First-principles data

1. ScNi<sub>4</sub>Ga (space group F-43m): DFT-HSE06 calculated band gap E<sub>g</sub> 0.00 eV
2. cubic Cs2MgGeCl6 (space group Fm-3m, #225): WC calculated band gap E<sub>g</sub> 2.95 eV
3. FeCo<sub>2</sub>AlC (space group P4/mmm), (100) plane strained biaxially by +2%: DFT-HSE06 calculated band gap E<sub>g</sub> 0.00 eV
4. HfNbSe<sub>2</sub>Te<sub>2</sub> (space group P-3m1), in the HfTiSe<sub>2</sub>Te<sub>2</sub> lattice: HSE06+D3(BJ) calculated band gap E<sub>g</sub> 0.00 eV
5. GeSi7 (space group I-42m), +2% biaxial strain in the (001) plane: HSE03 calculated band gap E<sub>g</sub> 0.66 eV
6. tetragonal Cu2HgSnTe4 (space group I-42m, #121): r²SCAN0 calculated band gap E<sub>g</sub> 1.09 eV
7. PbMg<sub>2</sub>ZnSe<sub>4</sub> (space group Pm), in the PbCd<sub>2</sub>ZnSe<sub>4</sub> lattice: DFT-HSE06 calculated band gap E<sub>g</sub> 1.55 eV
8. Au2SbSe (space group Cm): N12 calculated band gap E<sub>g</sub> 0.00 eV
9. BaIrRhB<sub>2</sub> (space group F222): HSEsol calculated band gap E<sub>g</sub> 0.00 eV
10. Cu<sub>2</sub>MoBr<sub>6</sub> (space group R-3), (0001) plane strained biaxially by +2.4%: PBEsol+SOC calculated band gap E<sub>g</sub> 0.00 eV
11. ZrSn<sub>2</sub>O<sub>6</sub> (space group P-31m): DFT-HSE06 calculated band gap E<sub>g</sub> 5.03 eV
12. HfTiSe<sub>2</sub>Te<sub>2</sub> (space group Pm), (100) plane strained biaxially by +1.5%, remaining dimensions unchanged: HISS (remark: doubtful) calculated band gap E<sub>g</sub> 0.29 eV
13. SrZn<sub>2</sub>P<sub>2</sub> (space group I4/mmm): DFT-r2SCAN calculated band gap E<sub>g</sub> 0.51 eV; vs observed: SrZn2P2 (P-3m1): optical gap = 1.7 eV (an indirect gap, at an unstated temperature, from a diffuse-reflectance Tauc plot, on a powder)
14. MgZrTiO5 (space group Cmc21): DFT-HSE06 calculated band gap E<sub>g</sub> 5.07 eV
15. BeZnSe2 (space group P-4m2), +1% uniaxial strain along [001]: DFT-HSE06 calculated band gap E<sub>g</sub> 3.48 eV
16. Y<sub>2</sub>AlGaO<sub>6</sub> (space group P2<sub>1</sub>/c): DFT-r2SCAN calculated band gap E<sub>g</sub> 5.91 eV